DFT results

With DFT-HSE06, we obtain for CaAl2S4 (I-4) a calculated band gap of 5.11 eV. Experimentally, CaAl2S4 (Fddd) has a band gap of 4.83 eV (single crystal, 13 K, optical absorption).
With DFT-PBEsol, we obtain for Th3IrPt2Al3 (P-62m) a net moment of 0.00 μB per atom.
With DFT-r2SCAN, we obtain for PbCr2Se4 (P2/m) a net moment of 0.86 μB per atom.
With r2SCAN, from the optical spectrum, we obtain for orthorhombic dichromium boride a plasma energy of the free electrons of 2.17 eV.
Calculations on Bi2 Cl1 F5 (Cm) with vdW-DF-cx yield a net moment of 0.00 μB per atom.
Calculations on Cl1 N1 Si1 (Pmmn) with DFT-r2SCAN yield an electronic permittivity of 3.92.
With DFT-PBEsol, we obtain for As1 Sr2 (I4/mmm) a net moment of 0.00 μB per atom.
Calculations on Na2AgAsCl6 (R3) with r2SCAN+rVV10 yield a net moment of 0.00 μB per atom.
With a fit to the RPA's screening (on r2SCAN's bands), we obtain for PbBrF (P4/nmm) an inverse range of the screening of 1.26 Å⁻¹.
With r2SCAN+rVV10, we obtain for Mg2 O9 Ta2 Zn2 (P-3c1) an energy of formation of -2.74 eV per atom.
Calculations on Fe6GeSi (P-6m2) with DFT-r2SCAN yield an energy of formation of -0.09 eV per atom.
With r2SCAN+rVV10 with independent particles and HSE06's gap, at 589 nm, we obtain for titanite-type CaGe2O5 (C2/c) a birefringence at 589 nm, if that lies below the direct gap of 0.041 and a refractive index at 589 nm, if that lies below the direct gap of 1.85.